DFT results

Experiment gives FePt (P4/mmm) a saturation moment per atom of 1.7 μB (magnetization). According to PBE, FePt [Pm-3m] (remark: not the ground state) has a magnetic moment per atom of 1.70 μB/atom.

According to r2SCAN, YRu₄Al₈ [No. 139] has an electronic density of states near the Fermi level (within about 0.4 eV) of 0.682 states/eV per atom.

According to PBEsol, ordered BaZr₀.₅Hf₀.₅O₃ [No. 123] has a ρ_calc of 7.318 g/cm3, an average nearest-neighbor distance of 2.253 Å, a lattice parameter a of 4.172 Å, a c-axis lattice parameter of 8.347 Å and a mean Hf-site bond distance (CN = 6) of 2.081 Å.

According to r2SCAN, HfTaAl₃C₄ [No. 187] has an electronic density of states near the Fermi level (within about 0.4 eV) of 0.126 states/eV per atom.

According to SevenNet-l3i5 (machine-learned potential), Pb3ZrO5 [I4/mcm] has a mean atomic volume of 17.1 Å³ per atom.

According to PBEsol, Sc₂TaVO₈ [No. 82] ((001)-plane biaxial strain: -1.5%) has a mean atomic volume of 10.3 Å³ per atom.

According to GFN1-xTB (tight binding), hcp Ru (at 6 GPa) has a lowest optical phonon frequency at Γ (imaginary shown as negative) of 167.4 cm-1.

At the MACE-MPA-0+D3(BJ) (machine-learned potential) level, Sr3ZrTi2O9 [P-3m1] (+0.75% shear strain between [11-20] and [0001]) shows an energy relative to the unstrained structure of 0.245 meV per atom and a stress in shear of 0.817 GPa.

According to PBEsol, ordered Ta₀.₅Nb₀.₅P [No. 187] has a lattice parameter a of 3.289 Å, a c-axis lattice parameter of 6.642 Å, a ρ_calc of 8.964 g/cm3, an average nearest-neighbor distance of 2.521 Å, a min. Nb–1NN distance of 2.520 Å and a maximum first-shell bond length around niobium of 2.520 Å.

According to PET-OMat-S (machine-learned potential), Co6TiSiGe5 [P6mm] (at 15 GPa) has a mean atomic volume of 11.9 Å³ per atom.

At the MACE-MPA-0 (machine-learned potential) level, PbHgSSe [No. 123] shows a mean atomic volume of 26.1 Å³ per atom.

According to PBE, a sheet of HfZrSn2S8 has a theoretical lowest direct bandgap of 0.226 eV.